Calculated properties

1. Tl2ClI (Amm2): rev-vdW-DF2 cell volume per atom 35.5 Å3/atom
2. Nb3Ru2CoGe3 (Ima2): PBE cell volume per atom 15.3 Å3/atom
3. TiTaSi2 (Pm, #6): PBE cell volume per atom 15.3 Å3/atom
4. L12 PdAu3 (Pm-3m, #221), +1.5% uniaxial strain along [001]: PBEsol cell volume per atom 16.4 Å3/atom
5. Nb2Pt3Co3 (P-4m2, #115): MACE-MPA-0 (machine-learned potential) cell volume per atom 14.2 Å3/atom
6. kesterite CZTS, +2% biaxial strain in the (001) plane: PBEsol cell volume per atom 19.8 Å3/atom; vs measured: unstrained Cu2ZnSnS4 (I-4): volume = 20.02 Å³/atom (293 K, diffraction)
7. Ge2ZrSiO6 (Pmm2, #25): PET-OMat-S (machine-learned potential) cell volume per atom 12.8 Å3/atom
8. rock-salt tin telluride (Fm-3m, #225): MACE-MPA-0 (machine-learned potential) cell volume per atom 32.7 Å3/atom; vs measured: volume = 31.45 Å³/atom (diffraction)